DFT results

| formula | symmetry | method | V/N [Å³/atom] | lab value |
|---|---|---|---|---|
| Ra3Er2O5I2 | No. 139 | r2SCAN | 24 | - |
| PrNi | Cmcm | r2SCAN | 22 | volume = 22.06 Å³/atom (diffraction) |
| Ti2Ta2In | No. 166 | r2SCAN | 18 | - |
| InSiSe3 | No. 148 | r2SCAN | 26 | - |
| Mn10Ge3Si3 | Amm2 | r2SCAN | 13 | - |
| CuHg2BSe4 | No. 82 | HSE06 | 22 | - |
| KBiTe2 | R-3m | r2SCAN | 37 | - |
| Bi2Ge2S5 | No. 164 | r2SCAN | 24 | - |